Experimentally, undoped SiC (2H, P63mc) has a band gap of 3.33 eV (indirect). Calculations on neutral C<sub>Si</sub> in 2H-SiC (36-atom cell) with GFN1-xTB (tight binding) yield a calculated widest DOS gap near the Fermi level E<sub>F</sub> of 2.704 eV and a calculated electronic gap between occupied and empty levels of 2.704 eV.
With HSE06@PBE, we obtain for ordered Al<sub>0.75</sub>Ga<sub>0.25</sub>P in P-43m, cubic a calculated widest DOS gap near the Fermi level E<sub>F</sub> of 2.346 eV and a calculated electronic gap between occupied and empty levels of 2.346 eV.
In the lab, MoSeS (P3m1) shows an optical gap of 1.78 eV (film, 1 layer, 0 K, photoluminescence of the neutral exciton). Calculations on Sb<sub>Se</sub> (site 1 of 2) in MoSeS in P-3m1, trigonal (8.33% Sb) with PBE0 yield a calculated widest DOS gap near the Fermi level E<sub>F</sub> of 0.526 eV, a calculated electronic gap between occupied and empty levels of 0.000 eV, a total magnetization of the cell of 1 μB and a largest on-site spin moment of 0.181 μB.
With HSE06@PBE, we obtain for Si<sub>6</sub>C<sub>5</sub>Ge in P31m, trigonal a calculated widest DOS gap near the Fermi level E<sub>F</sub> of 2.322 eV and a calculated electronic gap between occupied and empty levels of 2.322 eV.
With PBE0@PBE, we obtain for Se<sub>S</sub> (site 3 of 6) in ordered Hg<sub>0.5</sub>Zn<sub>0.5</sub>S in Cm, monoclinic (1 in 18) a calculated widest DOS gap near the Fermi level E<sub>F</sub> of 2.297 eV and a calculated electronic gap between occupied and empty levels of 2.297 eV.
With PBE0, we obtain for Ti<sub>Sc</sub> in ScInAlN<sub>3</sub> in P-3m1, trigonal (1 in 8) (remark: doubtful: the k-mesh, or the interpolation on it, may be too coarse) a calculated widest DOS gap near the Fermi level E<sub>F</sub> of 2.215 eV, a total magnetization of the cell of 0.500 μB and a largest on-site spin moment of 0.288 μB.
Calculations on neutral Sb<sub>As</sub> in ordered AlAs<sub>0.5</sub>Sb<sub>0.5</sub> in P-4m2, tetragonal (32-atom cell) with LDA yield a calculated widest DOS gap near the Fermi level E<sub>F</sub> of 0.813 eV and a calculated electronic gap between occupied and empty levels of 0.813 eV.
Calculations on a neutral O vacancy (site 2 of 2) in SrMn2O4 in C2/c (28-atom cell) with GGA-PBE yield a calculated widest DOS gap near the Fermi level E<sub>F</sub> of 0.564 eV and a calculated electronic gap between occupied and empty levels of 0.564 eV.
Calculations on neutral V<sub>Ti</sub> (site 1 of 2) in HfZrTi<sub>2</sub>O<sub>8</sub> in I-4, tetragonal (24-atom cell) with r2SCANh yield a calculated widest DOS gap near the Fermi level E<sub>F</sub> of 2.142 eV, a calculated electronic gap between occupied and empty levels of 1.649 eV, a total magnetization of the cell of 4 μB and a largest on-site spin moment of 0.750 μB.
Calculations on N<sub>O</sub> (site 4 of 6) in SbTiNbO<sub>6</sub> in P-1, triclinic (8.33% N) with GGA-PBEsol (remark: doubtful) yield a calculated widest DOS gap near the Fermi level E<sub>F</sub> of 1.180 eV.
With HSE06@PBE, we obtain for Mg9Te8S in Cm (middle pair) a calculated widest DOS gap near the Fermi level E<sub>F</sub> of 3.168 eV and a calculated electronic gap between occupied and empty levels of 3.168 eV.
When WSSe (P3m1) is measured, the optical gap is 1.89 eV (film, 1 layer, 4 K, reflectance contrast and photoluminescence). Calculations on Nb<sub>W</sub> (next to 6 S) in WSSe in P-6m2, hexagonal (1 in 8) with GFN1-xTB (tight binding) yield a calculated widest DOS gap near the Fermi level E<sub>F</sub> of 1.100 eV and a calculated electronic gap between occupied and empty levels of 0.000 eV.